Within HSE06 hybrid DFT, V_{Ca}^{0} in CaPdAu [C2/m] (calculated in a cell of 36 atoms) is found to have an electronic DOS in a window of about ±0.4 eV centered on the Fermi energy of 0.288 states/eV per atom.
Mg_{Si} in copper metasilicate (CuSiO3) [Pmma] (Mg doping level: 12.5%) was studied in HSE06 hybrid DFT (remark: not the ground state), where its calculated maximum gap around the Fermi energy equals 1.675 eV, its calculated electronic gap between occupied and empty levels equals 1.140 eV, its total spin magnetic moment of the cell equals 6 Bohr magnetons and its largest on-site spin moment equals 0.778 Bohr magnetons. In the lab, undoped CuSiO3 (dehydrated dioptase, R-3) shows a band gap of 3.52 eV (powder, 300 K, UV-VIS reflectance).
Within PET-MAD-S 1.6 (machine-learned potential), the MoRu6(001) surface [C2/m] (11.9-Å-thick slab) is found to have a γ_surf of 3.03 J m-2.
Within HSE06 hybrid DFT, a (001)-oriented surface of lutetium niobate (LuNbO4) [C2/m] (6.7-Å-thick slab) is found to have a calculated band gap of 5.01 eV.
Within HSE06 hybrid DFT, the SrAuP(11-20) surface [P-6m2] (8.5-Å-thick slab) is found to have a calculated band gap of 0.68 eV.
Within DFT (PBEsol), a neutral vanadium antisite on the manganese site (8-fold site) in Ti3VMn4 [P4/mmm] (calculated in a cell of 32 atoms) is found to have an electronic DOS in a window of about ±0.4 eV centered on the Fermi energy of 1.022 states/eV per atom, a spin polarisation near the Fermi level of 1.77 %, a total spin magnetic moment of the cell of 0.269 Bohr magnetons and a largest on-site spin moment of 0.489 Bohr magnetons.
Within DFT-LDA, AlNbCN [P3m1] is found to have an electronic DOS in a window of about ±0.4 eV centered on the Fermi energy of 0.169 states/eV per atom.
Zr3RhN [Cmcm] was studied in PET-MAD-S 1.6 (machine-learned potential), where its lowest optical phonon frequency at Γ (imaginary shown as negative) equals 72.99 cm^-1.
Cd4Pt4SiGe3 [Pm] was studied in r2SCAN meta-GGA, where its electronic DOS in a window of about ±0.4 eV centered on the Fermi energy equals 0.305 states/eV per atom and its mixing energy relative to CdPtSi and CdPtGe in the Pnma structure equals -1.955 meV per atom.
Ca2MgAsSb [Cmc21] was studied in DFT (PBEsol), where its ΔE_f equals -0.99 eV atom⁻¹.
Ti substituting for W in WB2 [R-3m] (7.14% Ti) was studied in r2SCAN meta-GGA, where its electronic DOS in a window of about ±0.4 eV centered on the Fermi energy equals 0.270 states/eV per atom.
N_{C} in Zr3V3C [Fd-3m] (1 out of 4) was studied in r2SCAN meta-GGA, where its electronic DOS in a window of about ±0.4 eV centered on the Fermi energy equals 1.202 states/eV per atom.
Within DFT-LDA, a (100)-cut slab of MgScHf (thickness: approx. 8 Å) is found to have a WF of 2.86 eV.
the Mn2IrN(11-20) surface [P-6m2] (4.0-Å-thick slab) was studied in r2SCAN meta-GGA (remark: doubtful: the cells may be in different spin or electronic states, so their differences needn't come from the stated change), where its γ_surf equals 1.85 J m-2.
Within DFT (PBEsol), In substituting for Si in thortveitite (Sc2Si2O7) [C2/m] (1 in 8) is found to have a ΔE_sub of 7.00 eV.
Within HLE17, Au2GeBi2 [P-1] is found to have an electronic DOS in a window of about ±0.2 eV centered on the Fermi energy of 0.424 states/eV per atom.